Crystal  Symmetry  Case  Method  Volume [Å³/atom]  experiment
ZrSe2  P-3m1  -  PBE+D3(BJ)  24  -
BaFe₂PbO₆  P4/mmm  -  GGA-PBEsol  11  -
hexagonal nickel antimonide  -  +1% biaxial strain in the (0001) plane  r²SCAN  17  unstrained NiSb (P63/mmc): volume = 17.28 Å³/atom (diffraction)
Pr₂MgSnO₆  P4/mmm  at 5 GPa  PET-OMat-S (machine-learned potential)  13  -
HgZn₂Sn  F4̄3m  -  DFT-LDA  20  -
Hf₃Nb₃C₅  Cm  -1% biaxial strain in the (100) plane  GGA-PBE  13  -
fcc Ir  Fm-3m  -  r²SCAN  14  volume = 14.15 Å³/atom (diffraction)
lithium gallium selenide  P4̄m2  Pm order with 67% unlike pairs  revPBE+D3(BJ)  22  LiGaSe2 (Pna21): volume = 22.98 Å³/atom (diffraction)
RuNiGe₂  P2₁  at 12 GPa  MACE-MPA-0 (machine-learned potential)  13  -
Be₅Hf  P6/mmm  -  GGA-PBE  10  -
Se  P3121  +1% biaxial strain in the (0001) plane  DFT-LDA  23  unstrained Se (P3121): volume = 27.26 Å³/atom (diffraction)
Mg₂CuGeO₄  Cm  +0.75% uniaxial strain along [001]  rev-vdW-DF2  10  -